Computed values

[LDA] Tl2HgCl2 [I4/mmm]: ε∞ (isotropic average) = 4.411, orientationally averaged refractive index in the long-wavelength limit = 2.100
[AK13] Ba3Sn2O7 [Cmmm]: ε∞ (isotropic average) = 3.883, orientationally averaged refractive index in the long-wavelength limit = 1.971
[EV93] CsYSTe [R3m]: ε∞ (isotropic average) = 5.500, orientationally averaged refractive index in the long-wavelength limit = 2.345, linear birefringence (e-ray index minus o-ray index) = -0.266
[r²SCAN] Al2SnSe [I-42d], +3% biaxial strain in the (110) plane, other dimensions held (remark: doubtful): ε∞ (isotropic average) = 11.51, orientationally averaged refractive index in the long-wavelength limit = 3.392
[GGA-PBEsol] InRhNbLi [F-43m] (remark: doubtful): ε∞ (isotropic average) = 26.85, orientationally averaged refractive index in the long-wavelength limit = 5.182
[GGA-PBEsol] AlLaSeS [Pm] (remark: doubtful): ε∞ (isotropic average) = 13.65, orientationally averaged refractive index in the long-wavelength limit = 3.695
[SOGGA11] TaBiCaBaO6 [R3]: ε∞ (isotropic average) = 5.142, orientationally averaged refractive index in the long-wavelength limit = 2.268, linear birefringence (e-ray index minus o-ray index) = -0.064
[GGA-PBEsol] ordered Cs0.25Rb0.75AsH [P1] (remark: doubtful: it relaxed to a cell whose proportions differ from the given one's by over 8%): ε∞ (isotropic average) = 5.401, orientationally averaged refractive index in the long-wavelength limit = 2.324
[r²SCAN] CdLi2SiS2Te2 [Fmm2] (remark: doubtful): ε∞ (isotropic average) = 5.531, orientationally averaged refractive index in the long-wavelength limit = 2.352
[GGA-PBEsol] MgCdAsO4F [C2/c]: ε∞ (isotropic average) = 3.479, orientationally averaged refractive index in the long-wavelength limit = 1.865
[r2SCAN+D4] MgCdSeTe [Cc]: ε∞ (isotropic average) = 5.653, orientationally averaged refractive index in the long-wavelength limit = 2.378
[r²SCAN] rock-salt MgSe: ε∞ (isotropic average) = 5.759, orientationally averaged refractive index in the long-wavelength limit = 2.400, linear birefringence (e-ray index minus o-ray index) = 0.000 [measured: electronic permittivity 5.95 (rock-salt), refractive index 2.44 (rock salt, at 589 nm)]
[GGA-PBEsol] CdPtNbLi [F-43m] (remark: doubtful): ε∞ (isotropic average) = 27.86, orientationally averaged refractive index in the long-wavelength limit = 5.279
[GGA-PBEsol] ordered TlBr0.6I0.4 [C2/m]: ε∞ (isotropic average) = 5.727, orientationally averaged refractive index in the long-wavelength limit = 2.393
[GGA-PBEsol] SrPb3S4 [R-3m] (remark: doubtful): ε∞ (isotropic average) = 10.87, orientationally averaged refractive index in the long-wavelength limit = 3.297
[GGA-PBEsol] ordered BaO4I0.5Br1.5 [C2]: ε∞ (isotropic average) = 3.781, orientationally averaged refractive index in the long-wavelength limit = 1.944
[r2SCAN+D3(BJ)] Mg2ZrO4 [Pbam]: ε∞ (isotropic average) = 3.560, orientationally averaged refractive index in the long-wavelength limit = 1.887
[r2SCAN+D3(BJ)] rutile GeO2: ε∞ (isotropic average) = 4.014, orientationally averaged refractive index in the long-wavelength limit = 2.003, linear birefringence (e-ray index minus o-ray index) = 0.080 [measured: electronic permittivity 4.4 (along c), refractive index 2.05 (tetragonal, rutile); GeO2 (hexagonal, P3121): size of the birefringence 0.04]
[SOGGA11] ordered Sn0.5Ge0.5C [Cmmm]: ε∞ (isotropic average) = 8.749, orientationally averaged refractive index in the long-wavelength limit = 2.958
[AK13] AuBiF4 [I41/amd]: ε∞ (isotropic average) = 3.192, orientationally averaged refractive index in the long-wavelength limit = 1.786, linear birefringence (e-ray index minus o-ray index) = 0.003
[GGA-PBEsol] AlGaInN3 [Pmm2] (remark: doubtful): ε∞ (isotropic average) = 6.241, orientation-averaged phonon thermal conductivity at 300 K = 61.19 W m-1 K-1, average κL at 300 K (isotopically pure) = 62.61 W m-1 K-1, orientationally averaged refractive index in the long-wavelength limit = 2.498
[GGA-PBEsol] BiIn2Pt4Ti4Sb [I-4], +1.5% axial strain in the [110] direction (remark: doubtful): ε∞ (isotropic average) = 22.27, orientationally averaged refractive index in the long-wavelength limit = 4.719
[HLE16] K2Tl3InI6 [C2]: ε∞ (isotropic average) = 3.361, orientationally averaged refractive index in the long-wavelength limit = 1.833
[N12] ordered CsMgAs0.5Sb0.5 [P4mm] (remark: doubtful): ε∞ (isotropic average) = 8.309, orientationally averaged refractive index in the long-wavelength limit = 2.882